Computed values

We ran DFT (PBEsol) on FeCo₂Sn₃ (space group Cmmm) (uniaxially strained by -1% along [100]) and found that its lattice constant a is 5.200 Å, its lattice constant b is 9.005 Å, its lattice constant c is 4.235 Å, its density is 8.873 g/cm³, its mean distance to the nearest neighbour is 2.596 Å and its shortest distance from Fe to its first shell of neighbours is 2.598 Å.
When CrFeCl3Br3 (space group R3) is calculated with rev-vdW-DF2, the lattice constant a is 6.207 Å, the lattice constant c is 17.65 Å, the density is 3.840 g/cm³ and the mean distance to the nearest neighbour is 2.401 Å.
When InGa3O6 (space group R-3) (R-3 order with 50% unlike pairs) is calculated with DFT (PBEsol), the formation energy is -1.9 eV/atom.
We ran PET-MAD-S 1.6 (machine-learned potential) on Ti₂SiGe (space group C2/m) ((001) in-plane biaxial strain of -1%) and found that its energy relative to the unstrained cell is 1.878 meV/atom and its mean in-plane stress, positive in tension is -2.045 GPa.
When potassium hexachloroniobate(V) (space group F4̄3m) is calculated with WC, the theoretical band gap is 2.0 eV.
We ran DFT (PBEsol) on CoCdB₂ (space group Amm2) (external pressure of 7.5 GPa) and found that its longest distance from Cd to its first shell of neighbours is 2.919 Å and its change in volume is -4.753 %.
When Pb₄SSeTe₂ (space group Pm) is calculated with rev-vdW-DF2, the volume is 31 Å³/atom.
We ran DFT (r2SCAN) on rubidium hydroxide (space group Cmcm) ((001) in-plane biaxial strain of +2%) and found that its lowest optical phonon at the zone centre (negative if imaginary) is -289.6 cm⁻¹.
We ran DFT (LDA) on L12 ScIn₃ (remark: doubtful) and found that its density of states within about 0.2 eV of the Fermi level is 0.515 states/eV per atom and its mean Fermi velocity is 5.725 10⁵ m/s.
When indium(II) telluride (space group I4/mcm) is calculated with DFT (PBE) (remark: without LO-TO splitting), the highest zone-center phonon is 175 cm-1.
We ran DFT (PBE) on pyrite iridium ditelluride (uniaxially strained by -1.5% along [111]) and found that its lattice constant a is 6.529 Å, its density is 10.68 g/cm³, its mean distance to the nearest neighbour is 2.684 Å, its shortest distance from Ir to its first shell of neighbours is 2.677 Å, its longest distance from Ir to its first shell of neighbours is 2.708 Å and its mean transverse strain is 0.485 %. Measurements on unstrained IrTe2 (P-3m1) find a density of 10.3 g/cm³ (X-ray density). Measurements on unstrained IrTe2 (Pa-3) find a = 6.432 Å (powder).
We ran DFT (PBE) on c-trihafnium tetranitride ((111) in-plane biaxial strain of -2%) (remark: doubtful) and found that its energy relative to the unstrained cell is 12.67 meV/atom.